Simulation summary

bismuth manganite (BiMnO3) [R3] was studied in r2SCAN+U, where its largest atom-resolved magnetic moment equals 3.84 μB, its volume magnetization μ0M equals 0.75 T and its absolute DOS spin polarization at EF equals 100 %. In experiments on BiMnO3 (monoclinic distorted perovskite, C2/c), the saturation moment per atom is 0.784 μB (magnetization). In experiments on BiMnO3 (monoclinic perovskite, C2), the ordered moment is 3.2 μB (for Mn, 20 K, neutron powder diffraction). potassium tetrachlorochromate(II) (K2CrCl4) [P2_1/c] was studied in r2SCAN+rVV10 (remark: the magnetic order is undecided), where its largest atom-resolved magnetic moment equals 3.44 μB, its volume magnetization μ0M equals 0.25 T and its energy gain of the FM state over the most stable alternative spin configuration equals 0.0 meV per magnetic atom. Within DFT (r2SCAN), Li2BaOs2O7 [I4/mmm] is found to have a largest atom-resolved magnetic moment of 1.00 μB and a volume magnetization μ0M of 0.00 T. Within DFT (r2SCAN), KNaMnI4 [P-4] is found to have a largest atom-resolved magnetic moment of 4.45 μB, a volume magnetization μ0M of 0.00 T and an energy gain of the FM state over the most stable alternative spin configuration of 0.0 meV per magnetic atom. Cs2MnPdBr6 [Fm-3m] was studied in r2SCAN+U+rVV10, where its largest atom-resolved magnetic moment equals 4.37 μB, its volume magnetization μ0M equals 0.12 T and its energy gain of the FM state over the most stable alternative spin configuration equals 26 meV per magnetic atom. KNi2F6 [I-4m2] was studied in hybrid DFT (HSE06), where its largest atom-resolved magnetic moment equals 2.25 μB and its volume magnetization μ0M equals 0.00 T. Within DFT (r2SCAN), LuFeSi [Pnma] is found to have a largest atom-resolved magnetic moment of 2.63 μB, a volume magnetization μ0M of 0.00 T and an absolute DOS spin polarization at EF of 0.0 %. NiAs-type titanium monoselenide [P6_3/mmc] was studied in DFT (r2SCAN), where its largest atom-resolved magnetic moment equals 1.02 μB, its volume magnetization μ0M equals 0.00 T, its absolute DOS spin polarization at EF equals 0.0 % and its energy gain of the FM state over the most stable alternative spin configuration equals -57 meV per magnetic atom.